Within r2SCAN meta-GGA, InAlNSb (P3m1) (remark: without LO-TO splitting) is found to have a top optical phonon of 679 cm⁻¹.
Within MACE-MPA-0 (machine-learned potential), ordered BaHfSe₁.₅Te₁.₅ (P6̄m2) (remark: without LO-TO splitting) is found to have a top optical phonon of 188 cm⁻¹.
Within DFT (PBEsol), LaAlPAs (P3m1) (remark: without LO-TO splitting) is found to have a top optical phonon of 330 cm⁻¹.
Within PBE+D3(BJ), SnBi₂Sb₂Te₇ (P3̄m1) (pressure: 1 GPa) (remark: without LO-TO splitting) is found to have a top optical phonon of 167 cm⁻¹.
Within MACE-MPA-0 (machine-learned potential), K₂WF₄Cl₂ (P4/mmm) (remark: without LO-TO splitting) is found to have a top optical phonon of 499 cm⁻¹.
Within SevenNet-0 (machine-learned potential), Sr₂BiNbO₆ (P4/mmm) (remark: without LO-TO splitting) is found to have a top optical phonon of 699 cm⁻¹.
Within PET-OMat-S (machine-learned potential), half-Heusler yttrium platinum bismuthide ((111) biaxial strain, ε = -4.5%) (remark: without LO-TO splitting) is found to have a top optical phonon of 173 cm⁻¹.
GeSi7 (Pm) (+2.4% uniaxial strain along [001]) was studied in PET-MAD-S 1.6 (machine-learned potential) (remark: without LO-TO splitting), where its top optical phonon equals 495 cm⁻¹.
Cu₂Al₃ (P3̄m1) ((0001) biaxial strain, ε = +0.8%) was studied in r2SCAN meta-GGA (remark: without LO-TO splitting), where its top optical phonon equals 360 cm⁻¹.
chalcopyrite CuBS₂ ((001)-plane biaxial strain: +2.4%, cell clamped out of plane) was studied in DFT (PBEsol) (remark: without LO-TO splitting), where its top optical phonon equals 624 cm⁻¹.
Experiment gives ZnO (P63mc) a highest zone-centre phonon of 551.7 cm⁻¹ (single crystal, 10 K, inelastic neutron scattering). Within DFT (PBEsol), B3 zinc(II) oxide (remark: without LO-TO splitting) is found to have a top optical phonon of 386 cm⁻¹.
B2 TiRu was studied in r2SCAN meta-GGA (remark: without LO-TO splitting), where its top optical phonon equals 230 cm⁻¹.
Within GFN1-xTB (tight binding), In3GaN4 (Pm) (+2.4% shear strain between [010] and [100]) (remark: without LO-TO splitting) is found to have a top optical phonon of 446 cm⁻¹.
In experiments on MgO (rocksalt, Fm-3m) at ambient pressure, the highest zone-centre phonon is 396 cm⁻¹ (single crystal, 300 K, infrared spectroscopic ellipsometry). Within DFT (PBE), magnesia (MgO) (pressure: 5 GPa) (remark: without LO-TO splitting) is found to have a top optical phonon of 401 cm⁻¹.
Within vdW-DF2, Ga₂SbBi (P4mm) (pressure: 6 GPa) (remark: doubtful: it relaxed to a cell whose proportions differ from the given one's by over 8%; without LO-TO splitting) is found to have a top optical phonon of 160 cm⁻¹.
In the lab, unstrained Nb2O5 (H, P2/m) shows a highest zone-centre phonon of 995 cm⁻¹ (298 K). niobium(V) oxide (Nb₂O₅) (Pmmn) (uniaxially strained by +1% along [001]) was studied in CHGNet 0.3.0 (machine-learned potential) (remark: without LO-TO splitting), where its top optical phonon equals 868 cm⁻¹.
Within r2SCAN meta-GGA, HfN (P63/mmc) (-3% biaxial strain in the (0001) plane) (remark: without LO-TO splitting) is found to have a top optical phonon of 658 cm⁻¹.
Within PET-OMat-S (machine-learned potential), WMoN2 (Pmma) (remark: without LO-TO splitting) is found to have a top optical phonon of 603 cm⁻¹.
MgZrN₂ (R3̄m) was studied in DFT (PBE) (remark: without LO-TO splitting), where its top optical phonon equals 616 cm⁻¹.
Within SevenNet-0 (machine-learned potential), Zr₃PtSi₄ (Pm) (remark: without LO-TO splitting) is found to have a top optical phonon of 374 cm⁻¹.
Within DFT (PBEsol), PtNiAl2 (P4/mmm) (+3.38% shear strain between [010] and [001]) (remark: without LO-TO splitting) is found to have a top optical phonon of 387 cm⁻¹.
Within PET-MAD-S 1.6 (machine-learned potential), Ga₂SbF (R3̄m) (remark: without LO-TO splitting) is found to have a top optical phonon of 135 cm⁻¹.
Within MACE-MPA-0 (machine-learned potential), Hf2SiGeO8 (Pmmm) (remark: without LO-TO splitting) is found to have a top optical phonon of 887 cm⁻¹.
L12 Ni3Ge (Pm-3m) was studied in WC (remark: without LO-TO splitting), where its top optical phonon equals 271 cm⁻¹.
Measurements on HgS (P3221) find a highest zone-centre phonon of 342 cm⁻¹ (Raman and infrared spectroscopy). Within PET-OMat-S+D3(BJ) (machine-learned potential), cinnabar (mercuric sulfide) (remark: without LO-TO splitting) is found to have a top optical phonon of 321 cm⁻¹.
NiBi₂ (P31m) was studied in MACE-MPA-0 (machine-learned potential) (remark: without LO-TO splitting), where its top optical phonon equals 189 cm⁻¹.
BFN (Ba₂FeNbO₆) (P4/mmm) was studied in PET-OMat-S (machine-learned potential) (remark: not the ground state; without LO-TO splitting), where its top optical phonon equals 658 cm⁻¹.
In experiments on MgSiN2 (wurtzite-derived orthorhombic, Pna21), the highest zone-centre phonon is 1026 cm⁻¹ (powder, Raman). magnesium silicon nitride (MgSiN₂) (R3m) was studied in PBE+D3(BJ) (remark: without LO-TO splitting), where its top optical phonon equals 1049 cm⁻¹.
MgMnTe₂ (P3m1) was studied in DFT-LDA (remark: not the ground state; without LO-TO splitting), where its top optical phonon equals 263 cm⁻¹.
PbTiBr₆ (P312) was studied in SevenNet-l3i5+D3(BJ) (machine-learned potential) (remark: without LO-TO splitting), where its top optical phonon equals 231 cm⁻¹.
α-LiFeO2-type lithium indium oxide was studied in DFT (PBEsol) (remark: without LO-TO splitting), where its top optical phonon equals 544 cm⁻¹.
A two-dimensional crystal of tin monoselenide (SnSe) was studied in PET-OMat-S (machine-learned potential) (remark: without LO-TO splitting), where its top optical phonon equals 164 cm⁻¹.